First-principles data

HSE06 gives BaZnO2 [P3_121] (+2% uniaxial strain along [0001], other dimensions held) a calculated band-gap energy of 3.8 eV.
HSE06 predicts that ordered Ba0.25Ca0.75S [Cmmm] has a calculated band-gap energy of 3.2 eV.
HSE06 predicts that Cs4MgCdSn2 [C2/m] (C2/m order with 33% unlike pairs) has a calculated band-gap energy of 0.7 eV.
HSEsol predicts that NiPtCu6 [P4/mmm] has a calculated band-gap energy of 0.0 eV.
HSEsol predicts that ordered Zr0.25Ti0.75Si0.75Ge0.25 [Pm] has a calculated band-gap energy of 0.0 eV.
HSE06 predicts that Ba4Sn2Bi5 [P2/m] has a calculated band-gap energy of 0.0 eV.
As measured, Ba2BiTaO6 (R-3) has a band gap of 3.2 eV (film, 40 nm, optical absorption). PBEsol gives monoclinic Ba2BiTaO6 (+1.5% uniaxial strain along [001]) a calculated band-gap energy of 2.3 eV.
HSE06 gives LaBiO3 [C2/m] a calculated band-gap energy of 3.3 eV.
When unstrained HfO2 (monoclinic, P21/c) is measured, the band gap is 6.0 eV (approximate). r²SCAN predicts that m-HfO2 (+4.5% shear strain between [010] and [001]) has a calculated band-gap energy of 4.6 eV.
Measurements on MoSe2 (2H, P63/mmc) at ambient pressure find a band gap of 1.1 eV (indirect). HSE06 predicts that MoSe2 [C2/m] (at 0.5 GPa) has a calculated band-gap energy of 0.0 eV.
r²SCAN gives Zr5Sn2C3 [R-3m] (on the lattice of Zr5Zn2C3) a calculated band-gap energy of 0.0 eV.
HSE06 gives NiTa2H12 [P-1] a calculated band-gap energy of 0.0 eV.
PBEsol predicts that SnBi4S7 [Cm] (-3% uniaxial strain along [100]) has a calculated band-gap energy of 0.2 eV.
B3LYP predicts that Ba2SiTeSe3 [P21/m] has a calculated band-gap energy of 3.1 eV.
HSE06 gives PtCo2Pd [P3m1] (on the lattice of FeCo2Pd) a calculated band-gap energy of 0.0 eV.
HSE06 gives SrAu4Bi4 [I4/m] a calculated band-gap energy of 0.0 eV.